DFT results

With PET-OMat-S (machine-learned potential), we obtain for Mg2ZnO3 [P3m1] a mean atomic volume of 12.3 Å³/atom. Calculations on WMoC2 [Pmm2, orthorhombic] with HISS yield a mean atomic volume of 10.1 Å³/atom. With sX-LDA, we obtain for InSbTe2Se [P2_1/m, monoclinic] a mean atomic volume of 32.6 Å³/atom. With SevenNet-0 (machine-learned potential), we obtain for Ge3Si2C [P3m1, trigonal] a mean atomic volume of 18.0 Å³/atom. With r2SCAN, we obtain for Y4SeS3Te2 [C2, monoclinic] a mean atomic volume of 30.8 Å³/atom. With PBEsol, we obtain for La3Bi6Sb2As [C2/m, monoclinic] a mean atomic volume of 28.6 Å³/atom. Calculations on Hf3PtCu2 [P4/mmm, tetragonal] with PBEsol yield a mean atomic volume of 16.8 Å³/atom. With MACE-MPA-0 (machine-learned potential), we obtain for KBa2SbO [P4/mmm] a mean atomic volume of 31.4 Å³/atom. With SevenNet-l3i5 (machine-learned potential), we obtain for GaAl3As4 [P-3m1, trigonal] a mean atomic volume of 19.0 Å³/atom. Calculations on Sr2Ca2P2S [I4/mmm] with PET-OMat-S (machine-learned potential) yield a mean atomic volume of 29.4 Å³/atom. Calculations on CaNiAuSi2 [I-4m2, tetragonal] with MS-B86bl yield a mean atomic volume of 17.1 Å³/atom. With HSE06, we obtain for Cd2HgMgSSe3 [Pm, monoclinic] a mean atomic volume of 27.5 Å³/atom. Calculations on stannite Cu2ZnGeTe4 with r2SCAN yield a mean atomic volume of 27.2 Å³/atom. Calculations on CuInAl3GaO8 [R3m, rhombohedral] (-1% biaxial strain in the (0001) plane) with PET-MAD-S 1.6 (machine-learned potential) yield a mean atomic volume of 10.0 Å³/atom. Calculations on K4H2ClBr [P2/m, monoclinic] with PBEsol+D3 yield a mean atomic volume of 27.3 Å³/atom. Calculations on CaPd2Zn2 [I4/mmm, tetragonal] with LDA yield a mean atomic volume of 17.5 Å³/atom. With r2SCAN+D3(BJ), we obtain for CuAu-type copper indium disulfide a mean atomic volume of 20.9 Å³/atom. In the lab, CuInS2 (I-42d) shows a volume of 21.22 Å³/atom (diffraction). Calculations on AgAlS2 [R-3m] with rev-vdW-DF2 yield a mean atomic volume of 19.6 Å³/atom. As measured, AgAlS2 (P3m1) has a volume of 18.14 Å³/atom (diffraction). With r2SCAN, we obtain for LaPd2GeSi [I4mm, tetragonal] a mean atomic volume of 18.9 Å³/atom. With mBEEF, we obtain for TiMoC2 [R3m, rhombohedral] a mean atomic volume of 10.2 Å³/atom. With PBEsol, we obtain for ScYO3 [P2_1/m, monoclinic] a mean atomic volume of 13.8 Å³/atom. With OFR2, we obtain for AuGeAs [R3m, rhombohedral] a mean atomic volume of 23.9 Å³/atom. Calculations on MoAs [P-6m2] (-1% uniaxial strain along [0001]) with rMS-RPBEl yield a mean atomic volume of 15.9 Å³/atom. With PBEsol, we obtain for CsScGeBr6 [P312, trigonal] a mean atomic volume of 37.9 Å³/atom. With PET-MAD-S 1.6 (machine-learned potential), we obtain for Cs2CdBr [Cmcm, orthorhombic] a mean atomic volume of 51.4 Å³/atom. With Stillinger-Weber (force field), we obtain for wurtzite cadmium(II) telluride a mean atomic volume of 34.4 Å³/atom. Experimentally, CdTe (F-43m) has a volume of 34.01 Å³/atom (diffraction). Calculations on moissanite-6H (carborundum) (at 7.5 GPa) with PBEsol yield a mean atomic volume of 10.0 Å³/atom. In the lab, SiC (6-layer polytype, P63mc) at ambient pressure shows a volume of 10.36 Å³/atom (diffraction). With rVV10, we obtain for HfSnO [P3m1] a mean atomic volume of 21.3 Å³/atom. With r2SCAN+SOC, we obtain for MgCd3Te4 [Amm2, orthorhombic] a mean atomic volume of 34.9 Å³/atom. With PET-OMat-S (machine-learned potential), we obtain for MgGa2SiN4 [I-42m] (at 3 GPa) a mean atomic volume of 11.1 Å³/atom. With PBEsol, we obtain for GaAl3BAs5 [R3m, rhombohedral] (-1.5% biaxial strain in the (0001) plane) a mean atomic volume of 20.5 Å³/atom. With HSE06, we obtain for HfFe4Pd [F-43m, cubic] a mean atomic volume of 14.3 Å³/atom.